| Formula | Space group | Case | Functional | Remark | Result | experiment |
|---|---|---|---|---|---|---|
| ullmannite-type BiIrSe | - | - | HSE06+D3 | - | magnetic moment 0.0 μ_B/atom | - |
| orthorhombic bismuth ferrite | - | - | r2SCAN+U+rVV10 | - | highest magnetic moment on any atom 3.94 Bohr magnetons; saturation magnetic polarisation J_s 0.00 T; energetic preference for ferromagnetism over the lowest-lying alternative ordering -203 meV per magnetic atom | BiFeO3 (R3c): ordered moment 3.8 μB (for Fe, approximate), saturation magnetisation 0.0013 T (298 K, approximate, epitaxial film of an antiferromagnet) |
| hexagonal magnesium boron nitride | - | - | r2SCAN, harmonic | - | lowest optical phonon frequency ω_opt(Γ) in r2SCAN (< 0 if imaginary) 52 cm⁻¹; highest Γ-point phonon frequency without LO-TO splitting (r2SCAN) 1848 cm⁻¹; lowest phonon frequency at cell-doubling wave vectors from r2SCAN (negative values denote imaginary modes) 28 cm⁻¹; largest-magnitude imaginary frequency in the r2SCAN phonon spectrum (shown as negative, 0 if none) -67 cm⁻¹; ω_max (r2SCAN) 1848 cm⁻¹ | - |
| α-titanium | - | - | r2SCAN, Reuss's bound at 300 K | - | B_R (300 K, r2SCAN) 114.3 GPa | bulk modulus 108.4 GPa (α (hcp), 293 K) |
| Sc3Hf2Sb3 | Cmcm | - | r2SCAN | - | magnetic moment 0.0 μ_B/atom | - |
| (010)-oriented orthorhombic gadolinium nickelate surface | - | - | r2SCAN | - | surface energy 1.8 J m-2 | - |
| MgBe8Cd7Si16As32 | I-4 | - | r2SCANh | - | average volume per atom 21 Å3/atom | - |
| InNbTeO5(TeO3) | Pca2_1 | - | r2SCAN+rVV10 | - | average volume per atom 13 Å3/atom | volume 13.19 Å³/atom (298 K, diffraction) |
| Lu2Mo3O12 (lutetium molybdate) | C2/c | (010) surface plane | r2SCAN | - | surface energy 0.5 J m-2 | - |
| Co3NiSi8 | Pm-3m | - | r2SCAN | - | enthalpy of formation -0.4 eV per atom | - |
| Pd2Bi | I4/mmm | neutral palladium monovacancy | r2SCAN with the RPA's correction | - | formation energy of a neutral Pd vacancy including the random phase approximation correction 0.77 eV | - |
| Gd3NiSi2 | Pnma | - | r2SCAN | - | highest magnetic moment on any atom 7.16 Bohr magnetons; saturation magnetic polarisation J_s 1.93 T; absolute spin polarisation at the Fermi level 49 %; energetic preference for ferromagnetism over the lowest-lying alternative ordering 25 meV per magnetic atom | net moment 3.6 μB/atom (by magnetisation measurements, on an annealed sample) |
| SrPd2Tl2 | Pnma | (101) surface | r2SCAN | - | surface energy 0.7 J m-2 | - |
| Sr8CdMn3Ge8O4S24 | I-4 | - | r2SCAN | the magnetic order is undecided | highest magnetic moment on any atom 4.19 Bohr magnetons; saturation magnetic polarisation J_s 0.05 T; energetic preference for ferromagnetism over the lowest-lying alternative ordering -8 meV per magnetic atom | - |
| ordered CdTe0.2Se0.8 | P3m1 | zinc in an interstitial position | the study of a defect (r2SCAN+rVV10, against HSE06's band edges) | - | defect formation energy at mid-gap under the most favorable growth conditions 1.03 eV; ΔE_f of the interstitial (E_F at mid-gap, μ of the pure element) 0.82 eV | - |
| ZnBeSi2N4 | Pc | - | HSE06 | - | theoretical energy band gap 6.0 eV | - |